Task: estimate the r2SCAN meta-GGA result for PrNiH4 in Cmcm.
Answer: volume 9.1 Å³/atom

Q: What does DFT (PBEsol) give for cubic Laves phase LaPt2?
A: The volume is 19.4 Å³/atom.
In experiments on it, the volume is 19.63 Å³/atom (diffraction).

Q: What does r2SCAN meta-GGA give for matlockite-type BaHCl?
A: The volume is 23.4 Å³/atom.
In experiments on it, the volume is 23.29 Å³/atom (diffraction).

Task: estimate the r2SCAN meta-GGA result for Rb2ScInO4 in P2/m.
Answer: volume 15.1 Å³/atom

Task: estimate the r2SCAN+rVV10 result for KBaI3 in R-3.
Answer: volume 50.9 Å³/atom

Task: estimate the r2SCAN+U result for PbMnSbO6 in P312.
Answer: volume 12.5 Å³/atom

Task: estimate the r2SCAN meta-GGA result for Ca2ZrS4 in Imma.
Answer: volume 25.9 Å³/atom

Q: What does r2SCAN meta-GGA give for In(HCO2)2(OH) in I-42d?
A: The volume is 10.8 Å³/atom.
As measured, it has a volume of 10.66 Å³/atom (298 K, diffraction).

Task: estimate the r2SCAN+rVV10 result for NaCl-type HgPo.
Answer: volume 29.8 Å³/atom
Measurements on HgPo (Fm-3m) find a volume of 30.52 Å³/atom (diffraction).

Q: What does r2SCAN+rVV10 give for PbSi2O6 in P42/mnm?
A: The volume is 9.6 Å³/atom.

Task: estimate the r2SCAN+rVV10 result for TaAs2 in C2/m.
Answer: volume 17.9 Å³/atom

Task: estimate the r2SCAN meta-GGA result for Ni2Sn in P6_3/mmc.
Answer: volume 13.6 Å³/atom

Task: estimate the r2SCAN meta-GGA result for La2NiGa3 in P6/mmm.
Answer: volume 22.9 Å³/atom

Q: What does r2SCAN meta-GGA give for CsLiLu2O4 in R3m?
A: The volume is 15.1 Å³/atom.

Q: What does r2SCAN meta-GGA give for Nd2O2(CO3) in Cmcm?
A: The volume is 13.6 Å³/atom.

Task: estimate the DFT-LDA result for hexagonal Ti6Sn5.
Answer: volume 18.2 Å³/atom
As measured, it has a volume of 19.16 Å³/atom (diffraction).

Task: estimate the r2SCAN meta-GGA result for PON in P-4.
Answer: volume 12.5 Å³/atom

Task: estimate the DFT (PBE) result for LaB2 in P6/mmm.
Answer: volume 13.7 Å³/atom

Q: What does r2SCAN+rVV10 give for AgSb2Te4 in R-3m?
A: The volume is 29.9 Å³/atom.

Task: estimate the r2SCAN meta-GGA result for TaO(PO4) in P4/n.
Answer: volume 11.9 Å³/atom
In experiments on TaO(PO4) (P21/c), the volume is 14.08 Å³/atom (diffraction).

Q: What does r2SCAN+rVV10 give for KBaAs in F-43m?
A: The volume is 38.9 Å³/atom.

Q: What does r2SCAN meta-GGA give for monoclinic Y2O3 in C2/m?
A: The volume is 13.8 Å³/atom.
In the lab, Y2O3 (Ia-3) shows a volume of 14.90 Å³/atom (295 K, diffraction).

Q: What does r2SCAN meta-GGA give for SmPt2B2C in P4/mmm?
A: The volume is 13.1 Å³/atom.

Q: What does r2SCAN+rVV10 give for rocksalt LaS?
A: The volume is 25.2 Å³/atom.
In experiments on it, the volume is 25.08 Å³/atom (diffraction).